Calculated properties

[WC] tetragonal titanium diantimonide (space group I4/mcm, tetragonal), (001) plane strained biaxially by +1.5% (remark: doubtful): average DOS within approximately ±0.2 eV of the Fermi level = 0.290 states/eV per atom
[PET-OMAD-S (machine-learned potential)] wurtzite ZnS (space group P63mc), at 5 GPa: volume = 18.2 A^3/atom; vs experimental value: ZnS (P63mc) at ambient pressure: volume = 19.81 Å³/atom (diffraction)
[DFT-PBEsol] Hf3WAl2C2 (space group P3m1): min. optical phonon freq. at Γ (imag. as negative) = 57.31 cm-1
[PET-MAD-S 1.6 (machine-learned potential)] NaNO2 (space group Imm2), +1.5% shear strain between [010] and [100]: E(ε) − E(0) = 0.198 meV per atom, shearing stress (τ) = 0.222 GPa
[DFT-PBEsol] rutile tin(IV) oxide: c44 = 88.27 GPa, ν_VRH = 0.301; vs experimental value: C44 = 103.1 GPa (cassiterite (rutile structure), 298 K), Poisson's ratio = 0.29 (298 K)
[mBJ+SOC] tetragonal ordered Ge0.5Si0.5C (space group P-4m2, tetragonal), -0.5% axial strain in the [001] direction: hole eff. mass (directional harmonic avg.) = 0.445 m_e
[MACE-MPA-0 (machine-learned potential)] tetragonal TiWRuAg (space group P4mm, tetragonal) (remark: doubtful: it relaxed to a cell whose proportions differ from the given one's by over 8%): min. optical phonon freq. at Γ (imag. as negative) = 107.2 cm-1
[PET-MAD-S 1.6 (machine-learned potential)] cubic potassium metatantalate, +1.5% (001) biaxial strain, out-of-plane dimension fixed: E(ε) − E(0) = 8.026 meV per atom, average of the two in-plane principal stresses (tension taken as positive) = 6.534 GPa
[DFT (LDA)] cubic ScAg2Al (space group Fm-3m, cubic): average DOS within approximately ±0.2 eV of the Fermi level = 0.390 states/eV per atom, mean carrier speed at the Fermi energy = 5.939 10⁵ m/s
[PET-OMAD-S (machine-learned potential)] trigonal magnesium germanium nitride (space group P3m1, trigonal), (0001) plane strained biaxially by +1.5%: E(ε) − E(0) = 4.930 meV per atom, average of the two in-plane principal stresses (tension taken as positive) = 4.229 GPa
[DFT-PBEsol] cubic zinc monoxide (space group F-43m, cubic): unit-cell edge length a = 4.559 Å, density = 5.706 g/cc, mean nearest-neighbour (NN) spacing = 1.974 Å; vs experimental value: a = 4.47 Å (zinc-blende); ZnO (hexagonal, P63mc): density = 5.66 g/cm³
[DFT (LDA)] CsCl-type LiPb: formation energy = -0.33 eV atom⁻¹; vs experimental value: formation enthalpy = -61.2 kJ/mol, or -0.317 eV/atom (β-brass type, 298 K)
[DFT (LDA)] tetragonal BeZnS2 (space group P-4m2, tetragonal): hole eff. mass (directional harmonic avg.) = 0.422 m_e
[optB88-vdW] tetragonal Na2Au (space group I4/mcm, tetragonal): average DOS within approximately ±0.2 eV of the Fermi level = 0.279 states/eV per atom
[PET-OMat-S+D3(BJ) (machine-learned potential)] tetragonal ordered AlP0.5Sb0.5 (space group P-4m2, tetragonal), -1.2% axial strain in the [110] direction: volume = 24.3 A^3/atom
[GW (G0W0 from PBE)] BN (space group P-6m2): computed energy gap = 5.96 eV; vs experimental value: optical gap = 6.04 eV (deep-UV cryogenic micro-photoluminescence of the exciton)
[PBE+D3(BJ)] indium monophosphide: computed E_g^dir = 0.692 eV; vs experimental value: band gap = 1.34 eV (298 K)
[DFT-PBEsol] tetragonal HfTiCN (space group P4/mmm, tetragonal): room-temperature resistivity = 14.8 micro-ohm cm
[DFT (r2SCAN)] hexagonal Ru3Rh (space group P-6m2, hexagonal) (remark: without LO-TO splitting): ω_max(Γ) = 264 cm-1
[HSE06@PBE] α-alane (aluminum trihydride), at 6 gigapascals: computed E_g^dir = 4.400 eV; vs experimental value: AlH3 (R-3c) at ambient pressure: optical gap = 3.72 eV (powder, UV-vis diffuse reflectance absorption edge)
[DFT (r2SCAN)] tetragonal VNbC (space group I-4m2, tetragonal): computed energy gap = 0.00 eV
[DFT-PBEsol] hexagonal-diamond germanium, at 3 gigapascals (remark: without LO-TO splitting): ω_max(Γ) = 300 cm-1; vs experimental value: Ge (4-layer polytype, P63/mmc) at ambient pressure: highest zone-centre phonon = 299 cm⁻¹ (powder, Raman)
[DFT-PBEsol] Heusler TiFe2Sn (space group Fm-3m): c44 = 117.6 GPa, ν_VRH = 0.263, longitudinal sound speed in the polycrystalline material = 6.445 km/s, transverse elastic wave velocity in the polycrystal = 3.658 km/s, Debye temperature from elastic constants = 512.0 K
[DFT-PBEsol] cubic BiH3 (space group Pm-3m, cubic): formation energy = 0.45 eV atom⁻¹